DFT results

We ran TPSS on cobalt aluminum silicide (Co2AlSi) [Fm-3m] (remark: doubtful: it includes the strain energy of another functional's geometry) and found that its E_f is -0.63 eV/atom.

When sodium titanium chloride (Na2TiCl6) [P-3m1] is calculated with PET-OMat-S (machine-learned potential) (remark: doubtful: it relaxed to a cell whose proportions differ from the given one's by over 8%), the min. optical phonon freq. at Γ (imag. as negative) is -66.18 cm-1.

When intermetallic BaMn2Sn2 [I4/mmm] is calculated with PET-OMat-S (machine-learned potential) (remark: without LO-TO splitting), the ω_max(Γ) is 195 cm-1.

When AgSbF6 [R-3] (pressurized to 3 GPa) is calculated with LDA, the volume is 12.8 Å^3/atom. In experiments on AgSbF6 (Ia-3) at ambient pressure, the volume is 14.93 Å³/atom (diffraction).

We ran PET-OMAD-S (machine-learned potential) on Zn5STe4 [I-4m2] and found that its elastic constant C44 is 33.37 GPa, its ν_H is 0.294, its longitudinal acoustic velocity (polycrystalline average) is 3.944 km/s, its transverse acoustic velocity v_T in polycrystalline form is 2.131 km/s and its Debye characteristic temperature from elastic data is 238.8 K.

We ran PET-OMAD-S (machine-learned potential) on GaAl3B2As6 [P3m1] and found that its elastic constant C44 is 38.85 GPa, its ν_H is 0.267, its theoretical Vickers hardness (H_v, empirical model) is 6.655 GPa, its longitudinal acoustic velocity (polycrystalline average) is 5.629 km/s, its transverse acoustic velocity v_T in polycrystalline form is 3.173 km/s and its Debye characteristic temperature from elastic data is 389.4 K.

We ran PET-OMat-S (machine-learned potential) on intermetallic ZrHfRu [I4mm] and found that its min. optical phonon freq. at Γ (imag. as negative) is 128.5 cm-1.

When GaGe2P [I-42d] is calculated with N12, the volume is 21.5 Å^3/atom.

We ran HSE on AcSBr [P4/nmm] and found that its calculated direct band gap is 4.514 eV, its m_h* (harmonic average over directions) is 0.854 m_0, its VRH shear modulus G is 16.96 GPa, its VRH-averaged elastic modulus E is 45.55 GPa, its elastic constant C11 is 72.39 GPa and its elastic constant C12 is 52.18 GPa.

When La2InNiB2N2 [P-4m2] is calculated with HSE, the min. optical phonon freq. at Γ (imag. as negative) is 24.77 cm-1.

We ran GGA-PBEsol on intermetallic Ti2VMo9 [Immm] and found that its calculated band gap is 0.00 eV.

We ran GGA-PBEsol on Ag2ZnSiSeS3 [P1] and found that its transverse acoustic velocity v_T in polycrystalline form is 2.002 km/s and its Debye characteristic temperature from elastic data is 243.9 K.

We ran PBEsol+D3(BJ) on Ca2Cu4Te3Se [Cm] and found that its m_h* (harmonic average over directions) is 0.209 m_0.

We ran GGA-PBEsol on CsYHgBr6 [P312] (remark: without LO-TO splitting) and found that its ω_max(Γ) is 197 cm-1.

We ran LDA on rock salt SrO (uniaxial [001] strain of +2.25%) and found that its volume is 16.4 Å^3/atom. In the lab, unstrained SrO (Fm-3m) shows a volume of 17.18 Å³/atom (diffraction).

When intermetallic SrMg2Cu2 [I4/mmm] is calculated with MACE-MPA-0 (machine-learned potential), the volume is 22.5 Å^3/atom.

We ran HSE on intermetallic Ta2MoPd [Fm-3m] and found that its density of states within about 0.2 eV of the Fermi energy is 0.867 states/eV per atom and its avg. Fermi velocity v_F is 4.390 10⁵ m/s.

We ran PET-MAD-S 1.6+D3(BJ) (machine-learned potential) on scandium indium gallium nitride (ScIn3GaN5) [R3m] and found that its VRH shear modulus G is 56.10 GPa, its VRH-averaged elastic modulus E is 149.3 GPa, its elastic constant C11 is 241.3 GPa, its elastic constant C12 is 105.7 GPa, its elastic constant C13 is 87.27 GPa and its elastic constant C33 is 281.3 GPa.

We ran PET-OMat-S (machine-learned potential) on intermetallic TaNbRh4Al6 [I4/mmm] and found that its transverse acoustic velocity v_T in polycrystalline form is 3.285 km/s and its Debye characteristic temperature from elastic data is 445.7 K.

When V2SiMoC4 [P3m1] is calculated with GGA-PBEsol, the volume is 11.3 Å^3/atom.

When intermetallic Mg2ScPd3 [P4/mmm] (uniaxial [110] strain of -1.5%) is calculated with sX-LDA, the density of states within about 0.2 eV of the Fermi energy is 0.356 states/eV per atom.

We ran PET-OMat-S (machine-learned potential) on intermetallic NbRuNiAl [I-4m2] (pressurized to 2 GPa) and found that its min. optical phonon freq. at Γ (imag. as negative) is 155.0 cm-1.

When Al2SSe2 [Imm2] is calculated with r2SCAN+D4, the m_h* (harmonic average over directions) is 1.227 m_0.

We ran WC on intermetallic Ag2In [C2/c] and found that its density of states within about 0.4 eV of the Fermi energy is 0.274 states/eV per atom.

When ZrVC [P21/m] (on the lattice of NbVC) is calculated with r2SCAN+SOC, the calculated band gap is 0.00 eV.

When magnesium zirconium nitride (MgZrN2) [R-3m] (biaxial ε_∥ = +1%, (0001) plane) is calculated with GW (G₀W₀@r2SCAN), the calculated band gap is 1.90 eV.

When CaInFeF6 [P3m1] is calculated with GGA-PBEsol, the net magnetization is 0.56 μ_B/atom.

When BeTe [F-43m] (+1% biaxial strain in the (111) plane) is calculated with r²SCAN, the lattice parameter a is 5.693 angstrom, the crystal density is 4.917 g/cm^3, the average nearest-neighbour interatomic distance is 2.452 angstrom, the shortest Te nearest-neighbour distance is 2.452 angstrom, the d_max from Te to its first coordination shell is 2.470 angstrom and the strain component in the direction normal to (111) is -0.379 %. When unstrained BeTe (F-43m) is measured, the density is 5.09 g/cm³. When unstrained BeTe (sphalerite, F-43m) is measured, a = 5.626 Å (298 K).

When tantalum molybdenum nitride (Ta2Mo3N5) [P-6m2] is calculated with r²SCAN, the crystal density is 11.52 g/cm^3, the average nearest-neighbour interatomic distance is 2.190 angstrom, the lattice parameter a is 2.901 angstrom, the lattice parameter c is 14.24 angstrom and the average nearest-neighbor distance at the 6-coordinate Mo site is 2.198 angstrom.

We ran GGA-PBEsol on PtPdIn [C2/m] and found that its intrinsic resistivity at 300 K is 7.6 μΩ-cm.

When rubidium indium bismuth iodide (Rb2InBiI6) [R-3] (biaxial ε_∥ = -3.6%, (11-20) plane) is calculated with HSE, the calculated direct band gap is 0.993 eV.

When SnGeSi [P3m1] is calculated with vdW-DF3-opt2, the calculated band gap is 0.00 eV.